Calculated properties

tetragonal potassium niobate / PBE+D3(BJ) / average volume per atom: 13.1 Å³/atom; vs experiment: volume = 12.98 Å³/atom (diffraction)
Pt$_2$PdNiSi$_4$ (space group Pm, no. 6), -1.5% biaxial strain in the (001) plane / MACE-MPA-0 (machine-learned potential) / average volume per atom: 14.1 Å³/atom